Computed values

## Zn₂SnGeP₄ (I4̄, tetragonal)
r²SCAN results
shear modulus of elasticity: 49 GPa
Young's modulus of elasticity: 121 GPa

## AuO₂ (Pnma, orthorhombic)
r²SCAN+rVV10 results
shear modulus of elasticity: 29 GPa
Young's modulus of elasticity: 79 GPa

## Sc₈Hf₆N₉ (R3m, rhombohedral)
r²SCAN results
shear modulus of elasticity: 109 GPa
Young's modulus of elasticity: 269 GPa

## SrAl4SnO2(BO3)4 (P-1)
r²SCAN results
shear modulus of elasticity: 28 GPa
Young's modulus of elasticity: 69 GPa

## CdInPTe (R3m)
r²SCAN+rVV10 results
shear modulus of elasticity: 21 GPa
Young's modulus of elasticity: 57 GPa

## monoclinic CePO₄
r²SCAN+U results
shear modulus of elasticity: 55 GPa
Young's modulus of elasticity: 143 GPa
experimental value: shear modulus 58 GPa (polycrystal), Young's modulus 150 GPa (polycrystal)

## TiNi₁₅Cu₁₄H₁₆ (P4, tetragonal)
r²SCAN results
shear modulus of elasticity: 67 GPa
Young's modulus of elasticity: 179 GPa

## Mo₃(P₂O₇)₂ (P1, triclinic)
r²SCAN+U results
shear modulus of elasticity: 42 GPa
Young's modulus of elasticity: 103 GPa

## ThHf₂Se₆ (P3̄1m, trigonal)
r²SCAN+D4 results
shear modulus of elasticity: 17 GPa
Young's modulus of elasticity: 41 GPa

## PdBi₂ (Pa3̄, cubic), ISPIN = 1
r²SCAN results
shear modulus of elasticity: 17.2 GPa
Young's modulus of elasticity: 48.3 GPa

## AlTaO₄ (Cmmm, orthorhombic)
r²SCAN results
shear modulus of elasticity: 134 GPa
Young's modulus of elasticity: 338 GPa

## RbTa₈C₄Se₈ (P3̄m1, trigonal)
r²SCAN results
shear modulus of elasticity: 24 GPa
Young's modulus of elasticity: 61 GPa

## Ti₃W₂O₁₀ (P2₁/c, monoclinic)
r²SCAN+U results
shear modulus of elasticity: 104 GPa
Young's modulus of elasticity: 272 GPa

## Ag₂CdSiS₄ (I4̄2m, tetragonal)
r²SCAN results
shear modulus of elasticity: 17 GPa
Young's modulus of elasticity: 47 GPa

## Rh₄Pd₂Pt (R3̄m, rhombohedral)
r²SCAN results
shear modulus of elasticity: 103 GPa
Young's modulus of elasticity: 272 GPa

## Mg8ScZr7N16 (P-42m)
r²SCAN results
shear modulus of elasticity: 132 GPa
Young's modulus of elasticity: 323 GPa